PET-OMat-S (machine-learned potential) run on CsNa2BiBr6 (space group R3), -2.4% biaxial strain in the (0001) plane finished: volume = 36.4 Å3/atom
DFT-r2SCAN run on Zr4CN3 (space group Amm2) finished: volume = 12.6 Å3/atom
BEEF-vdW run on HfZr3N (space group Pm-3m) finished: volume = 18.9 Å3/atom
EAM (force field) run on B2 AuMg (space group Pm-3m), +2.25% (001) biaxial strain finished: volume = 18.9 Å3/atom [measured: unstrained AuMg (Pm-3m): volume = 17.31 Å³/atom (diffraction)]
DFT-PBEsol run on Zr2O (space group P-3m1) finished: volume = 15.7 Å3/atom
SG4 run on Sc3Pd2Cu (space group P4/mmm) finished: volume = 17.3 Å3/atom
PET-MAD-S 1.6 (machine-learned potential) run on Cd5S4Te (space group R3m) finished: volume = 27.1 Å3/atom
DFT-r2SCAN run on Pt6AuMn (space group Fm-3m) (remark: not the ground state) finished: volume = 15.5 Å3/atom